Calculated properties

BaCaNb2O6 (space group P4/mmm), +0.75% biaxial strain in the (110) plane
functional: PET-OMat-S (machine-learned potential)
energy relative to the unstrained cell: 1.213 meV/atom
mean in-plane stress, positive in tension: 1.906 GPa

tetragonal hafnium oxide HfO<sub>2</sub> (space group P4<sub>2</sub>/nmc)
functional: LDA
volume: 10.6 Å³ per atom
experimental value: HfO2 (P21/c): volume 11.53 Å³/atom (diffraction)

LaGdCu2O4 (space group C2/m)
functional: PBE
volume: 17.4 Å³ per atom

HfGe4SiN8 (space group C2/m)
functional: rev-vdW-DF2
volume: 10.6 Å³ per atom